Formula	Space group	Case	lab value	Functional	Remark	Result
HfSnCl8	P2	-	-	PET-OMat-S+D3(BJ) (machine-learned potential)	-	softest optical mode frequency at q = 0 (negative if unstable) 39.61 1/cm
zincblende indium(III) antimonide	F4̄3m, No. 216	uniaxial [001] strain of +1%	unstrained InSb (F-43m): highest zone-centre phonon = 184.8 cm⁻¹	PET-OMat-S (machine-learned potential)	without LO-TO splitting	maximum zone-center phonon frequency (no LO-TO splitting) 160 1/cm
VMoSeTe₃	-	nanosheet, under an in-plane biaxial strain of +2.4%	-	DFT (PBE)	-	near-Fermi-level density of states (DOS, window half-width ≈ 0.2 eV) 0.512 states/eV per atom; degree of spin polarisation around EF -16.13 %; largest single-site spin moment (m_max) 0.650 Bohr magnetons
PtCdPb	P4̄3m, No. 215	-	-	SCAN	-	formation energy per atom -0.26 eV/atom